DFT results

Compound & Symmetry & measured & Functional & Result \\
\hline
rhombohedral AcCuO₂ & No. 166 & - & r2SCAN+U & highest Γ-point phonon frequency without LO–TO splitting 630 cm⁻¹; IR intensity ratio I$_{max}$/ΣI 56 %; I$_{IR}$ of the most intense line 1071 km/mol per formula unit; volume-normalized sum of all IR mode intensities 24.26 km/mol per Å³; strongest IR peak wavenumber 277 cm⁻¹ \\
neodymium metaborate & C2/c & - & r²SCAN & highest Γ-point phonon frequency without LO–TO splitting 1447 cm⁻¹; scattering efficiency S of the strongest band at Raman shifts above 50 cm⁻¹ 21.1 10⁻⁹ per cm and steradian; fraction of the total integrated Raman intensity in the strongest peak 15 %; combined scattering efficiency of all Raman peaks above 50 cm⁻¹ (longitudinal optical phonons omitted) 144.1 10⁻⁹ per cm and steradian \\
Pd$_4$Lu$_5$La$_2$ & I4/mmm & - & r²SCAN & highest Γ-point phonon frequency without LO–TO splitting 133 cm⁻¹; lowest optical phonon frequency 25 cm⁻¹; frequency of La vibrating in phase with its periodic images 56 cm⁻¹ \\
Co$_2$YB$_2$ & Fddd & - & r²SCAN & highest Γ-point phonon frequency without LO–TO splitting 773 cm⁻¹; lowest optical phonon frequency 119 cm⁻¹; rms vibrational wavenumber 393 cm⁻¹ \\
CsCuO2 & Cmcm & - & r2SCAN+U & highest Γ-point phonon frequency without LO–TO splitting 680 cm⁻¹; IR intensity ratio I$_{max}$/ΣI 80 %; I$_{IR}$ of the most intense line 1209 km/mol per formula unit; volume-normalized sum of all IR mode intensities 17.33 km/mol per Å³; strongest IR peak wavenumber 609 cm⁻¹ \\
BaPd4Sb4 & I4/m & - & r²SCAN & highest Γ-point phonon frequency without LO–TO splitting 173 cm⁻¹; lowest optical phonon frequency 53 cm⁻¹; frequency of Ba vibrating in phase with its periodic images 84 cm⁻¹ \\
VScC$_2$ & P6$_3$/mmc & - & r²SCAN & highest Γ-point phonon frequency without LO–TO splitting 778 cm⁻¹ \\
delafossite copper scandium oxide & R$\bar{3}$m & - & r2SCAN+U & highest Γ-point phonon frequency without LO–TO splitting 693 cm⁻¹; IR intensity ratio I$_{max}$/ΣI 71 %; I$_{IR}$ of the most intense line 2117 km/mol per formula unit; volume-normalized sum of all IR mode intensities 58.78 km/mol per Å³; strongest IR peak wavenumber 352 cm⁻¹ \\
LaY2Ga & P4/mmm & - & r²SCAN & highest Γ-point phonon frequency without LO–TO splitting 156 cm⁻¹; lowest optical phonon frequency 91 cm⁻¹; frequency of La vibrating in phase with its periodic images 80 cm⁻¹ \\
NdCsO$_2$ & P6$_3$/mmc & - & r2SCAN+rVV10 & highest Γ-point phonon frequency without LO–TO splitting 456 cm⁻¹; strongest IR peak wavenumber 213 cm⁻¹; IR intensity ratio I$_{max}$/ΣI 73 %; I$_{IR}$ of the most intense line 2155 km/mol per formula unit; volume-normalized sum of all IR mode intensities 36.97 km/mol per Å³ \\
delafossite CuGaO2 & R-3m & highest zone-centre phonon = 729 cm⁻¹ (rhombohedral delafossite, Raman spectroscopy) & r2SCAN+U & highest Γ-point phonon frequency without LO–TO splitting 722 cm⁻¹; IR intensity ratio I$_{max}$/ΣI 65 %; I$_{IR}$ of the most intense line 1365 km/mol per formula unit; volume-normalized sum of all IR mode intensities 47.78 km/mol per Å³; strongest IR peak wavenumber 385 cm⁻¹ \\
Ta$_2$Sc$_5$B$_{12}$ & Immm & - & r²SCAN & highest Γ-point phonon frequency without LO–TO splitting 812 cm⁻¹; lowest optical phonon frequency 104 cm⁻¹; rms vibrational wavenumber 498 cm⁻¹ \\
Ag$_8$Ba & Cmmm & - & r²SCAN & highest Γ-point phonon frequency without LO–TO splitting 162 cm⁻¹; lowest optical phonon frequency 34 cm⁻¹; frequency of Ba vibrating in phase with its periodic images 59 cm⁻¹ \\
KY2CuO4 & P-3m1 & - & r2SCAN+U & highest Γ-point phonon frequency without LO–TO splitting 691 cm⁻¹; IR intensity ratio I$_{max}$/ΣI 66 %; I$_{IR}$ of the most intense line 3194 km/mol per formula unit; volume-normalized sum of all IR mode intensities 38.53 km/mol per Å³; strongest IR peak wavenumber 281 cm⁻¹ \\
SnSbP & Pbam & - & r2SCAN+rVV10 & highest Γ-point phonon frequency without LO–TO splitting 321 cm⁻¹; strongest IR peak wavenumber 292 cm⁻¹; IR intensity ratio I$_{max}$/ΣI 45 %; I$_{IR}$ of the most intense line 278 km/mol per formula unit; volume-normalized sum of all IR mode intensities 7.38 km/mol per Å³ \\
YLa$_3$O$_6$ & R$\bar{3}$ & - & r²SCAN & highest Γ-point phonon frequency without LO–TO splitting 557 cm⁻¹; dominant Raman peak position (120–400 cm⁻¹ window) 284 cm⁻¹; scattering efficiency S of the strongest band at Raman shifts from 120 to 400 cm⁻¹ 154.4 10⁻⁹ per cm and steradian; peak area of the strongest Raman mode in the 120–400 cm⁻¹ region normalized to the area of the entire spectrum 28 %; total Raman efficiency S$_{tot}$ in the 120–400 cm⁻¹ window without LO lines 491.0 10⁻⁹ per cm and steradian \\